First-principles data

PtNiAgCu5 (Pmm2) was studied in EAM (force field), where its VRH shear modulus G equals 37.29 GPa, its Hill Young's modulus E<sub>H</sub> equals 100.9 GPa, its VRH Poisson's ratio equals 0.352, its speed of sound (longitudinal, polycrystalline) equals 3.820 km/s, its transverse sound velocity v<sub>t</sub> of the polycrystalline aggregate equals 1.824 km/s and its Debye temperature from elastic constants equals 262.6 K.

Within PBEsol, Cu2GaScO4 (P-3m1) is found to have a VRH shear modulus G of 50.15 GPa, a Hill Young's modulus E<sub>H</sub> of 135.7 GPa, an elastic stiffness constant C<sub>11</sub> of 215.5 GPa, an elastic stiffness constant C<sub>12</sub> of 80.62 GPa and an elastic stiffness constant C<sub>13</sub> of 108.9 GPa.

Within PET-OMat-S+D3(BJ) (machine-learned potential), YAlGa2N4 (I-4) is found to have a VRH shear modulus G of 59.73 GPa, a Hill Young's modulus E<sub>H</sub> of 159.1 GPa, an elastic stiffness constant C<sub>11</sub> of 227.8 GPa, an elastic stiffness constant C<sub>12</sub> of 126.8 GPa, an elastic stiffness constant C<sub>13</sub> of 134.6 GPa and an elastic stiffness constant C<sub>33</sub> of 182.4 GPa.

rhombohedral Co<sub>9</sub>MoTa<sub>2</sub> (R-3m, no. 166) was studied in PET-OMat-S (machine-learned potential), where its VRH shear modulus G equals 117.1 GPa, its Hill Young's modulus E<sub>H</sub> equals 299.1 GPa, its elastic stiffness constant C<sub>11</sub> equals 397.5 GPa, its elastic stiffness constant C<sub>12</sub> equals 161.0 GPa, its elastic stiffness constant C<sub>13</sub> equals 119.2 GPa and its elastic stiffness constant C<sub>33</sub> equals 416.7 GPa.

Within PET-OMat-S+D3(BJ) (machine-learned potential), half-Heusler RuNbSb (F-43m, no. 216) is found to have a VRH shear modulus G of 66.83 GPa, a Hill Young's modulus E<sub>H</sub> of 179.3 GPa, an elastic stiffness constant C<sub>11</sub> of 280.4 GPa, an elastic stiffness constant C<sub>12</sub> of 142.5 GPa, an elastic stiffness constant C<sub>44</sub> of 65.45 GPa and a VRH Poisson's ratio of 0.341.

Mg2AsBr (R3m) was studied in PET-MAD-S 1.6 (machine-learned potential), where its VRH shear modulus G equals 12.64 GPa, its Hill Young's modulus E<sub>H</sub> equals 33.19 GPa, its elastic stiffness constant C<sub>11</sub> equals 61.93 GPa, its elastic stiffness constant C<sub>12</sub> equals 34.09 GPa, its elastic stiffness constant C<sub>13</sub> equals 11.09 GPa and its elastic stiffness constant C<sub>33</sub> equals 43.25 GPa.

Within PET-MAD-S 1.6 (machine-learned potential), monoclinic Ga<sub>2</sub>In<sub>3</sub>N<sub>5</sub> (C2/m, no. 12) is found to have a VRH shear modulus G of 99.38 GPa, a Hill Young's modulus E<sub>H</sub> of 256.8 GPa, a VRH Poisson's ratio of 0.292, a speed of sound (longitudinal, polycrystalline) of 6.462 km/s, a transverse sound velocity v<sub>t</sub> of the polycrystalline aggregate of 3.503 km/s and a Debye temperature from elastic constants of 517.7 K.

orthorhombic SnGe<sub>3</sub>Se<sub>4</sub> (Cmmm, no. 65) was studied in PET-OMAD-S (machine-learned potential), where its VRH shear modulus G equals 28.78 GPa and its Hill Young's modulus E<sub>H</sub> equals 73.35 GPa.

Within r²SCAN, cubic Te (Pm-3m, no. 221) (remark: doubtful) is found to have a VRH shear modulus G of 6.46 GPa, a Hill Young's modulus E<sub>H</sub> of 18.64 GPa, an elastic stiffness constant C<sub>11</sub> of 80.04 GPa and an elastic stiffness constant C<sub>12</sub> of 42.01 GPa. In experiments on Te (P3121), the shear modulus is 16.7 GPa (polycrystal, 298 K) and the Young's modulus is 41 GPa.

Within MACE-MPA-0 (machine-learned potential), TaNbGe2 (R-3m) is found to have a VRH shear modulus G of 55.87 GPa, a Hill Young's modulus E<sub>H</sub> of 148.5 GPa, an elastic stiffness constant C<sub>11</sub> of 222.2 GPa, an elastic stiffness constant C<sub>12</sub> of 87.76 GPa, an elastic stiffness constant C<sub>13</sub> of 127.5 GPa and an elastic stiffness constant C<sub>33</sub> of 174.8 GPa.

Within PBEsol, SrSeO3 (P21/m) is found to have a VRH shear modulus G of 26.69 GPa, a Hill Young's modulus E<sub>H</sub> of 69.06 GPa, a VRH Poisson's ratio of 0.294, a speed of sound (longitudinal, polycrystalline) of 4.391 km/s and a transverse sound velocity v<sub>t</sub> of the polycrystalline aggregate of 2.374 km/s.

Within RPBE, sphalerite-type CdSe is found to have a VRH shear modulus G of 14.82 GPa, a Hill Young's modulus E<sub>H</sub> of 39.47 GPa, an elastic stiffness constant C<sub>11</sub> of 50.80 GPa, an elastic stiffness constant C<sub>12</sub> of 33.17 GPa and an elastic stiffness constant C<sub>44</sub> of 20.99 GPa. As measured, CdSe (F-43m) has a Young's modulus of 53 GPa (film, on GaSb (211)B substrate, nanoindentation). As measured, CdSe (P63mc) has a shear modulus of 15.3 GPa.

Within PET-MAD-S 1.6 (machine-learned potential), rhombohedral TaAgO<sub>3</sub> (R-3c, no. 167) is found to have a VRH shear modulus G of 80.91 GPa, a Hill Young's modulus E<sub>H</sub> of 213.9 GPa, a VRH Poisson's ratio of 0.322, a speed of sound (longitudinal, polycrystalline) of 5.754 km/s, a transverse sound velocity v<sub>t</sub> of the polycrystalline aggregate of 2.950 km/s and a Debye temperature from elastic constants of 429.4 K.

Al6PAs2Sb3 (Pm) was studied in PBEsol, where its VRH shear modulus G equals 33.91 GPa, its Hill Young's modulus E<sub>H</sub> equals 86.25 GPa and its directionally averaged hole effective mass (harmonic mean) equals 0.223 m_0.

Within MACE-MPA-0 (machine-learned potential), orthorhombic Ag<sub>2</sub>MgSiS<sub>4</sub> (Aem2, no. 39) is found to have a VRH shear modulus G of 14.57 GPa, a Hill Young's modulus E<sub>H</sub> of 40.11 GPa, a max. Γ phonon freq. (computed cell) of 506.3 cm⁻¹ and a ΔE relative to the I-4 configuration of 10.57 meV atom⁻¹.

trigonal NbTaCN (P3m1, no. 156) was studied in PET-OMat-S (machine-learned potential), where its VRH shear modulus G equals 135.8 GPa, its Hill Young's modulus E<sub>H</sub> equals 351.0 GPa, its elastic stiffness constant C<sub>11</sub> equals 418.9 GPa, its elastic stiffness constant C<sub>12</sub> equals 133.2 GPa, its elastic stiffness constant C<sub>13</sub> equals 246.6 GPa and its elastic stiffness constant C<sub>33</sub> equals 518.0 GPa.

tetragonal NbZrHf<sub>2</sub>O<sub>8</sub> (P-42m, no. 111) was studied in SevenNet-0 (machine-learned potential), where its VRH shear modulus G equals 38.61 GPa, its Hill Young's modulus E<sub>H</sub> equals 107.6 GPa, its elastic stiffness constant C<sub>11</sub> equals 372.8 GPa, its elastic stiffness constant C<sub>12</sub> equals 128.9 GPa, its elastic stiffness constant C<sub>13</sub> equals 92.40 GPa and its elastic stiffness constant C<sub>33</sub> equals 209.9 GPa.

rhombohedral GaInSeTe (R3m, no. 160) was studied in PET-OMAD-S+D3(BJ) (machine-learned potential), where its VRH shear modulus G equals 19.87 GPa, its Hill Young's modulus E<sub>H</sub> equals 50.08 GPa, its elastic stiffness constant C<sub>11</sub> equals 74.30 GPa, its elastic stiffness constant C<sub>12</sub> equals 24.82 GPa, its elastic stiffness constant C<sub>13</sub> equals 16.83 GPa and its elastic stiffness constant C<sub>33</sub> equals 53.70 GPa.

Within PBE, trigonal InCuTe<sub>2</sub> (P3m1, no. 156) is found to have a VRH shear modulus G of 16.07 GPa, a Hill Young's modulus E<sub>H</sub> of 42.51 GPa, an elastic stiffness constant C<sub>11</sub> of 63.58 GPa, an elastic stiffness constant C<sub>12</sub> of 32.75 GPa, an elastic stiffness constant C<sub>13</sub> of 21.17 GPa and an elastic stiffness constant C<sub>33</sub> of 82.13 GPa. In experiments on InCuTe2 (chalcopyrite, I-42d), the Young's modulus is 64 GPa (ultrasound).

Within PET-MAD-S 1.6 (machine-learned potential), PbGe7 (P3m1) is found to have a VRH shear modulus G of 30.13 GPa, a Hill Young's modulus E<sub>H</sub> of 76.26 GPa, an elastic stiffness constant C<sub>11</sub> of 94.90 GPa, an elastic stiffness constant C<sub>12</sub> of 35.10 GPa, an elastic stiffness constant C<sub>13</sub> of 28.85 GPa and an elastic stiffness constant C<sub>33</sub> of 113.3 GPa.

trigonal HfNb<sub>2</sub>Sr<sub>3</sub>O<sub>9</sub> (P-3m1, no. 164) was studied in SevenNet-l3i5 (machine-learned potential), where its VRH shear modulus G equals 68.64 GPa, its Hill Young's modulus E<sub>H</sub> equals 181.2 GPa, its elastic stiffness constant C<sub>11</sub> equals 254.5 GPa, its elastic stiffness constant C<sub>12</sub> equals 114.4 GPa, its elastic stiffness constant C<sub>13</sub> equals 135.1 GPa and its elastic stiffness constant C<sub>33</sub> equals 234.2 GPa.

BaCaNb2O6 (Fm-3m) was studied in MACE-MPA-0 (machine-learned potential), where its VRH shear modulus G equals 68.74 GPa, its Hill Young's modulus E<sub>H</sub> equals 181.7 GPa, its elastic stiffness constant C<sub>11</sub> equals 325.9 GPa, its elastic stiffness constant C<sub>12</sub> equals 91.73 GPa, its elastic stiffness constant C<sub>44</sub> equals 47.39 GPa and its VRH Poisson's ratio equals 0.322.

orthorhombic Pb<sub>3</sub>GeSn<sub>2</sub> (Imm2, no. 44) was studied in SevenNet-0 (machine-learned potential) (remark: doubtful: it relaxed to a cell whose proportions differ from the given one's by over 8%), where its VRH shear modulus G equals 3.59 GPa, its Hill Young's modulus E<sub>H</sub> equals 10.37 GPa, its VRH Poisson's ratio equals 0.442, its speed of sound (longitudinal, polycrystalline) equals 2.278 km/s, its transverse sound velocity v<sub>t</sub> of the polycrystalline aggregate equals 0.733 km/s and its Debye temperature from elastic constants equals 73.53 K.

orthorhombic Co<sub>3</sub>Pd (Cmmm, no. 65) was studied in MACE-MPA-0 (machine-learned potential), where its VRH shear modulus G equals 101.2 GPa, its Hill Young's modulus E<sub>H</sub> equals 256.6 GPa, its VRH Poisson's ratio equals 0.268, its speed of sound (longitudinal, polycrystalline) equals 5.763 km/s, its transverse sound velocity v<sub>t</sub> of the polycrystalline aggregate equals 3.243 km/s and its Debye temperature from elastic constants equals 466.4 K.

rhombohedral CrTaC<sub>2</sub> (R-3m, no. 166) was studied in PET-OMat-S (machine-learned potential), where its VRH shear modulus G equals 151.8 GPa, its Hill Young's modulus E<sub>H</sub> equals 373.4 GPa, its elastic stiffness constant C<sub>11</sub> equals 440.9 GPa, its elastic stiffness constant C<sub>12</sub> equals 141.7 GPa, its elastic stiffness constant C<sub>13</sub> equals 130.6 GPa and its elastic stiffness constant C<sub>33</sub> equals 386.8 GPa.

orthorhombic Pb<sub>8</sub>SSe<sub>7</sub> (Pmmm, no. 47) was studied in LDA, where its VRH shear modulus G equals 33.36 GPa, its Hill Young's modulus E<sub>H</sub> equals 84.74 GPa and its VRH Poisson's ratio equals 0.270.

rhombohedral Cu<sub>3</sub>Ag<sub>2</sub> (R-3m, no. 166) was studied in SevenNet-l3i5 (machine-learned potential), where its VRH shear modulus G equals 30.68 GPa, its Hill Young's modulus E<sub>H</sub> equals 84.50 GPa, its elastic stiffness constant C<sub>11</sub> equals 173.1 GPa, its elastic stiffness constant C<sub>12</sub> equals 100.4 GPa, its elastic stiffness constant C<sub>13</sub> equals 78.74 GPa and its elastic stiffness constant C<sub>33</sub> equals 172.0 GPa.

tetragonal Cd<sub>2</sub>SSe (P4/mmm, no. 123) was studied in LDA, where its VRH shear modulus G equals 36.89 GPa, its Hill Young's modulus E<sub>H</sub> equals 96.74 GPa, its elastic stiffness constant C<sub>11</sub> equals 130.8 GPa, its elastic stiffness constant C<sub>12</sub> equals 71.75 GPa, its elastic stiffness constant C<sub>13</sub> equals 54.31 GPa and its elastic stiffness constant C<sub>33</sub> equals 147.0 GPa.

tetragonal WO<sub>3</sub> (P4/nmm, no. 129) was studied in PBE, where its VRH shear modulus G equals 90.86 GPa, its Hill Young's modulus E<sub>H</sub> equals 228.2 GPa, its elastic stiffness constant C<sub>11</sub> equals 333.0 GPa, its elastic stiffness constant C<sub>12</sub> equals 190.4 GPa and its elastic stiffness constant C<sub>13</sub> equals 83.63 GPa.

B3 MgTe was studied in revPBE+D3(BJ), where its VRH shear modulus G equals 10.71 GPa, its Hill Young's modulus E<sub>H</sub> equals 29.45 GPa, its elastic stiffness constant C<sub>11</sub> equals 47.12 GPa, its elastic stiffness constant C<sub>12</sub> equals 35.19 GPa and its elastic stiffness constant C<sub>44</sub> equals 15.85 GPa.

tetragonal InPS<sub>4</sub> (I-4, no. 82) was studied in PET-OMAD-S (machine-learned potential), where its VRH shear modulus G equals 11.17 GPa, its Hill Young's modulus E<sub>H</sub> equals 28.08 GPa, its elastic stiffness constant C<sub>11</sub> equals 32.74 GPa, its elastic stiffness constant C<sub>12</sub> equals 4.64 GPa, its elastic stiffness constant C<sub>13</sub> equals 18.44 GPa and its elastic stiffness constant C<sub>33</sub> equals 30.02 GPa. Experimentally, InPS4 (I-4) has a C11 of 43.68 GPa (Brillouin scattering), a C12 of 9.02 GPa (Brillouin scattering), a C13 of 23.8 GPa (Brillouin scattering) and a C33 of 40.7 GPa (Brillouin scattering).

Within PET-OMat-S (machine-learned potential), monoclinic AlAuIn<sub>4</sub>As<sub>5</sub>P (Cm, no. 8) is found to have a VRH shear modulus G of 19.10 GPa, a Hill Young's modulus E<sub>H</sub> of 51.34 GPa, a VRH Poisson's ratio of 0.344, a speed of sound (longitudinal, polycrystalline) of 3.809 km/s, a transverse sound velocity v<sub>t</sub> of the polycrystalline aggregate of 1.859 km/s and a Debye temperature from elastic constants of 206.6 K.